Simulation summary

## B1 ZrN, biaxially strained by -0.8% in the (111) plane
LAK results
density of states within about 0.2 eV of the Fermi energy: 0.330 states/eV per atom
mean carrier speed at the Fermi energy: 10.20 10⁵ m/s
E_strain: 2.180 meV per atom
direction-averaged in-plane stress σ_ip (positive for tension): -3.434 GPa

## RuPt (No. 129)
HSE06 results
density of states within about 0.2 eV of the Fermi energy: 0.583 states/eV per atom
mean carrier speed at the Fermi energy: 7.700 10⁵ m/s

## MoAgZn2 (No. 123)
r2SCAN+SOC results
density of states within about 0.2 eV of the Fermi energy: 0.306 states/eV per atom
mean carrier speed at the Fermi energy: 7.614 10⁵ m/s

## W4C3 (No. 65), same cell size and shape as V4C3
vdW-DF-cx results
density of states within about 0.2 eV of the Fermi energy: 0.335 states/eV per atom

## TiV2Ru (No. 216)
PBEsol results
density of states within about 0.2 eV of the Fermi energy: 1.112 states/eV per atom
mean carrier speed at the Fermi energy: 3.854 10⁵ m/s
modulus of rigidity (Hill average): 65.73 GPa
Young's modulus E in the Hill approximation: 178.9 GPa
elastic constant C11: 344.8 GPa
elastic constant C12: 149.2 GPa

## WTi2Si6 (C222)
PBEsol results
density of states within about 0.2 eV of the Fermi energy: 0.279 states/eV per atom
modulus of rigidity (Hill average): 146.7 GPa
Young's modulus E in the Hill approximation: 345.9 GPa
polycrystalline Poisson's ratio ν (Hill average): 0.179
longitudinal wave speed c_L in a polycrystal: 7.853 km s⁻¹
transverse acoustic velocity v_T in polycrystalline form: 4.910 km s⁻¹

## CaAl2GaSi (No. 107), same cell size and shape as BaAl2GaSi
PBEsol results
density of states within about 0.2 eV of the Fermi energy: 0.410 states/eV per atom

## WB4 (No. 194)
PBEsol results
density of states within about 0.2 eV of the Fermi energy: 0.106 states/eV per atom
modulus of rigidity (Hill average): 227.1 GPa
Young's modulus E in the Hill approximation: 546.9 GPa
elastic constant C11: 567.5 GPa
elastic constant C12: 133.9 GPa
elastic constant C13: 112.4 GPa

## PdInSb (No. 69), same cell size and shape as AgInSb
r2SCAN results
remark: doubtful: it relaxed to a cell whose proportions differ from the given one's by over 8%
density of states within about 0.2 eV of the Fermi energy: 0.432 states/eV per atom
ħω_p (directional average): 4.776 eV
directionally averaged resistivity–mean free path product: 16.35 10⁻¹⁶ Ω m²

## IrCu2Al (P2/m)
rev-vdW-DF2 results
density of states within about 0.2 eV of the Fermi energy: 0.365 states/eV per atom
mean carrier speed at the Fermi energy: 6.096 10⁵ m/s

## rhombohedral LaFeO3 (R-3c), +1.2% biaxial strain in the (0001) plane
AM05 results
density of states within about 0.2 eV of the Fermi energy: 0.579 states/eV per atom
degree of spin polarisation around E_F: -50.15 %
largest single-site spin moment (m_max): 3.275 μB
experimental value: unstrained LaFeO3 (orthorhombic perovskite, Pnma): ordered moment 4.6 μB (for Fe)

## MoNb4N5 (No. 187)
HSE06 results
density of states within about 0.2 eV of the Fermi energy: 0.165 states/eV per atom
modulus of rigidity (Hill average): 242.6 GPa
Young's modulus E in the Hill approximation: 594.3 GPa
elastic constant C11: 663.4 GPa
elastic constant C12: 200.8 GPa
elastic constant C13: 168.3 GPa